Ti4Fe9Ga3 [Pm-3m] by GGA-PBE → ρ$_{calc}$ 7.65 g/cm3, cohesive energy 4.87 eV atom⁻¹, electronic density of states at the Fermi level N(E$_{F}$) 0.94 per eV per atom
LiFe2Pd4Cu [R-3m] by r²SCAN → ρ$_{calc}$ 9.37 g/cm3, E$_{compound}$ − E$_{competing}$ phases 11 meV/atom, cohesive energy 4.11 eV atom⁻¹, electronic density of states at the Fermi level N(E$_{F}$) 0.61 per eV per atom
tetragonal NaCuMnSe$_{2}$ [P4/nmm] by r²SCAN → total magnetic moment per atom 0.0 μB per atom
orthorhombic Zr$_{3}$Rh$_{5}$ [Cmcm] by r²SCAN → ρ$_{calc}$ 9.95 g/cm3, cohesive energy 6.40 eV atom⁻¹, electronic density of states at the Fermi level N(E$_{F}$) 0.37 per eV per atom
trigonal Tl$_{2}$S [P$\bar{3}$m1] by HSE → theoretical band-gap energy 0.0 eV; vs measured: Tl2S (R-3): band gap = 1.0 eV (approximate)
MnMo2O7 [P42/m] by GGA-PBE → ρ$_{calc}$ 1.61 g/cm3, E$_{compound}$ − E$_{competing}$ phases 53 meV/atom, cohesive energy 5.70 eV atom⁻¹
D03 LaMg$_{3}$ by GGA-PBE → B$_{0}$ 37 GPa
monoclinic Sr$_{2}$NbMoO$_{6}$ [P2$_{1}$/c] by HSE → theoretical band-gap energy 1.1 eV
rhombohedral BiGeTe$_{3}$ [R$\bar{3}$] by r2SCAN+D4 → formation energy from the elements -0.2 eV atom⁻¹
trigonal LaEuO$_{2}$S [P3m1] by r²SCAN → largest site-resolved magnetic moment 6.03 Bohr magnetons, μ_0M_s 0.75 T, energetic preference for ferromagnetism over the lowest-lying alternative ordering 2 meV per magnetic atom
LaCuO3 [Pm-3m] by GGA-PBE → cell volume per atom 12 Å3/atom; vs measured: LaCuO3 (P4/mmm): volume = 11.59 Å³/atom (diffraction)
trigonal Zr$_{2}$Mn$_{2}$N [P$\bar{3}$m1] by r2SCAN+rVV10 → cell volume per atom 16 Å3/atom